* triclinic CH6N3O4Re in P-1, triclinic, under an applied pressure of 6 GPa: r²SCAN-L 50th-percentile optical transition energy 7.541 eV
* tetragonal CaFeC in P4/nmm, tetragonal: TPSS (remark: doubtful: it includes the strain energy of another functional's geometry) enthalpy of formation -0.13 eV atom⁻¹
* cubic AsS in Fm-3m, cubic: r²SCAN+D3(BJ) average volume per atom 18.5 Å³ per atom; vs experimental value: AsS (P21/c): volume 24.95 Å³/atom (293 K, diffraction)
* monoclinic Cr4Mo3 in C2/m, monoclinic, under biaxial strain of +2.25% in the (001) plane: DFT-r2SCAN average volume per atom 13.6 Å³ per atom
* chalcopyrite CuGaSe2, +3.6% shear deformation between [110] and [001]: DFT-PBEsol energy relative to the unstrained structure 3.596 meV per atom, shear stress σ_s 1.470 GPa
* orthorhombic Au6CdBi in Pmm2, orthorhombic: DFT-HSE06 incompressibility 108 GPa
* W2Ag in Fmmm: r²SCAN+rVV10 enthalpy of formation 0.47 eV atom⁻¹
* tetragonal Cr2FeNi3 in P4/mmm, tetragonal: DFT-HSE06 density of states within about 0.2 eV of the Fermi energy 0.531 states/eV per atom, spin polarisation near the Fermi level -23.92 %, maximum site-projected spin moment 3.162 μ_B